First-principles data

1. PdPtSi2 in P21/m: optB88-vdW electronic DOS in a window of about ±0.2 eV centered on the Fermi energy 0.252 states/eV per atom
2. GeSi4C4Sn in P3m1, no. 156: GGA-PBE electronic DOS in a window of about ±0.2 eV centered on the Fermi energy 0.141 states/eV per atom
3. TiS2 in P-3m1, no. 164, -1.2% biaxial strain in the (0001) plane: LDA electronic DOS in a window of about ±0.2 eV centered on the Fermi energy 0.226 states/eV per atom, average band velocity magnitude at E_F 4.260 10⁵ m/s, E(ε) − E(0) 3.176 meV/atom, average in-plane stress (tensile positive) -2.486 GPa
4. Sn8CuAu in C222, no. 21, +1.6% uniaxial strain along [010]: GGA-PBEsol (remark: doubtful) electronic DOS in a window of about ±0.2 eV centered on the Fermi energy 0.481 states/eV per atom
5. Mn2YBaO5 in P4/mmm, no. 123, +2.4% uniaxial strain along [001]: LDA (VWN) (remark: not the ground state) electronic DOS in a window of about ±0.2 eV centered on the Fermi energy 0.347 states/eV per atom, spin polarisation near the Fermi level 3.78 %, maximum atom-resolved spin moment 3.291 μ_B [experiment: unstrained Mn2YBaO5 (P4/nmm): ordered moment = 3.91 μB (for Mn, powder neutron diffraction)]
6. NbWSe2Te2 in P3m1, no. 156: optB88-vdW electronic DOS in a window of about ±0.2 eV centered on the Fermi energy 0.564 states/eV per atom
7. TaK2Cl6 in Fm-3m, no. 225, +3% uniaxial strain along [110]: r²SCAN electronic DOS in a window of about ±0.2 eV centered on the Fermi energy 0.849 states/eV per atom, E(ε) − E(0) 1.353 meV/atom, uniaxial stress σ (positive in tension) 0.548 GPa
8. Fe2Si in P63/mmc: LDA (remark: doubtful: the average over energy may be far from the value at the Fermi level itself, and can even change the other way) electronic DOS in a window of about ±0.2 eV centered on the Fermi energy 1.337 states/eV per atom, spin polarisation near the Fermi level -31.54 %
9. Ni5CoCuMn in Pmmm, no. 47: GGA-PBEsol electronic DOS in a window of about ±0.2 eV centered on the Fermi energy 1.086 states/eV per atom, spin polarisation near the Fermi level -17.18 %, maximum atom-resolved spin moment 2.899 μ_B
10. W3Ta2CN4 in Amm2, no. 38: revPBE electronic DOS in a window of about ±0.2 eV centered on the Fermi energy 0.327 states/eV per atom
11. Sn2Cu3Ag3 in Pm, no. 6: GGA-PBE electronic DOS in a window of about ±0.2 eV centered on the Fermi energy 0.279 states/eV per atom
12. NiFeB2 in P21/m, no. 11: GGA-PBEsol electronic DOS in a window of about ±0.2 eV centered on the Fermi energy 0.400 states/eV per atom
13. CoCuSn2 in P-6m2, -3% uniaxial strain along [11-20]: LDA electronic DOS in a window of about ±0.2 eV centered on the Fermi energy 0.770 states/eV per atom, E(ε) − E(0) 4.426 meV/atom, uniaxial stress σ (positive in tension) -2.546 GPa
14. body-centered cubic Ba: PW91 electronic DOS in a window of about ±0.2 eV centered on the Fermi energy 1.253 states/eV per atom, average band velocity magnitude at E_F 3.796 10⁵ m/s, Hill-averaged shear modulus G_H 5.82 GPa, VRH Young's modulus 14.38 GPa, C11 12.16 GPa, C12 7.47 GPa [experiment: shear modulus = 4.9 GPa (bcc), Young's modulus = 12.65 GPa (polycrystal, 298 K), C11 = 12.6 GPa (single crystal), C12 = 8 GPa (single crystal)]
15. L12 MnNi3 in Pm-3m, no. 221: LDA electronic DOS in a window of about ±0.2 eV centered on the Fermi energy 1.334 states/eV per atom, spin polarisation near the Fermi level 22.79 %, maximum atom-resolved spin moment 2.795 μ_B [experiment: ordered moment = 3.18 μB (powder, for Mn, ordered, W = 0.905, neutron diffraction)]
16. ScNi2 in Fd-3m, +5.4% shear strain between [110] and [001]: GGA-PBEsol electronic DOS in a window of about ±0.2 eV centered on the Fermi energy 0.712 states/eV per atom, E(ε) − E(0) 10.29 meV/atom, shear stress component 4.600 GPa
17. zinc-blende HfN: LDA electronic DOS in a window of about ±0.2 eV centered on the Fermi energy 0.315 states/eV per atom, average band velocity magnitude at E_F 7.465 10⁵ m/s, energy difference ΔE vs. the rock salt (B1) structure 395.7 meV/atom
18. PtSi in Fm-3m, no. 225: GGA-PBEsol electronic DOS in a window of about ±0.2 eV centered on the Fermi energy 0.432 states/eV per atom, average band velocity magnitude at E_F 9.285 10⁵ m/s
19. 3R-TaSe2 in R3m: PBE+D3(BJ) electronic DOS in a window of about ±0.2 eV centered on the Fermi energy 0.784 states/eV per atom, average band velocity magnitude at E_F 2.761 10⁵ m/s, Drude plasma energy ħω_p averaged over directions 2.932 eV, ab-plane unscreened plasma frequency 3.469 eV, directionally averaged resistivity–mean free path product 16.88 10⁻¹⁶ Ω m², ab-plane ρ × λ 11.84 10⁻¹⁶ Ω m² [experiment: TaSe2 (P63/mmc): plasma energy = 0.746 eV (single crystal, along c, polarised reflectivity)]
20. NbTeF2 in P4/mmm, no. 123: LDA electronic DOS in a window of about ±0.2 eV centered on the Fermi energy 0.562 states/eV per atom, average band velocity magnitude at E_F 4.683 10⁵ m/s
21. NbW2CN2 in P3m1, no. 156: PW91 electronic DOS in a window of about ±0.2 eV centered on the Fermi energy 0.338 states/eV per atom
22. Li in Fm-3m: revPBE electronic DOS in a window of about ±0.2 eV centered on the Fermi energy 0.499 states/eV per atom, average band velocity magnitude at E_F 8.048 10⁵ m/s
23. MnMoP2 in P-3m1, no. 164: LDA electronic DOS in a window of about ±0.2 eV centered on the Fermi energy 0.524 states/eV per atom, average band velocity magnitude at E_F 3.660 10⁵ m/s, spin polarisation near the Fermi level -2.86 %, maximum atom-resolved spin moment 1.457 μ_B
24. LaNi4Cu in P-6m2: GGA-PBEsol electronic DOS in a window of about ±0.2 eV centered on the Fermi energy 0.951 states/eV per atom, spin polarisation near the Fermi level -28.52 %, maximum atom-resolved spin moment 0.155 μ_B